{"compound": "Li5Ca9(BO3)7F2", "space_group": "P1", "method": "r2SCAN meta-GGA", "volume [Å³/atom]": 11.6, "measured": "volume 11.63 Å³/atom (296 K, diffraction)"}
{"compound": "orthorhombic KTlBr4", "space_group": "Pnna", "method": "r2SCAN+rVV10", "volume [Å³/atom]": 35.0}
{"compound": "monoclinic Pd6PtIn", "space_group": "C2/m", "method": "r2SCAN meta-GGA", "volume [Å³/atom]": 15.4}
{"compound": "monoclinic Cu2HfTeSe2", "space_group": "C2/m", "method": "r2SCAN meta-GGA", "volume [Å³/atom]": 22.2}
{"compound": "cubic AuZr2S4", "space_group": "Fd-3m", "method": "r2SCAN meta-GGA", "volume [Å³/atom]": 21.7}
{"compound": "monoclinic MgCo3P2", "space_group": "C2/m", "method": "r2SCAN meta-GGA", "volume [Å³/atom]": 12.0}
{"compound": "monoclinic SrMn(AsO4)2", "space_group": "C2/m", "method": "r2SCAN+U", "volume [Å³/atom]": 13.1}
{"compound": "orthorhombic AgAu4", "space_group": "Immm", "method": "r2SCAN meta-GGA", "volume [Å³/atom]": 17.4}
{"compound": "orthorhombic Ca2CuSi3", "space_group": "Fmmm", "method": "r2SCAN meta-GGA", "volume [Å³/atom]": 20.2}
{"compound": "orthorhombic LaGa2Al", "space_group": "Cmcm", "method": "r2SCAN meta-GGA", "volume [Å³/atom]": 21.9}
{"compound": "rhombohedral Y4Ir2Au", "space_group": "R-3m", "method": "r2SCAN meta-GGA", "volume [Å³/atom]": 23.3}
{"compound": "triclinic BiB4O6(OH)3", "space_group": "P-1", "method": "r2SCAN+rVV10", "volume [Å³/atom]": 10.0}
{"compound": "Pa2MoSi2", "space_group": "P4/mbm", "method": "r2SCAN meta-GGA", "volume [Å³/atom]": 19.5}
{"compound": "Ca3MgAg8", "space_group": "R3m", "method": "r2SCAN meta-GGA", "volume [Å³/atom]": 21.3}
{"compound": "rhombohedral K2TlPu3O12", "space_group": "R-3m", "method": "r2SCAN meta-GGA", "volume [Å³/atom]": 17.3}
{"compound": "monoclinic Mg2Pt2Ga3", "space_group": "C2/m", "method": "r2SCAN meta-GGA", "volume [Å³/atom]": 17.1}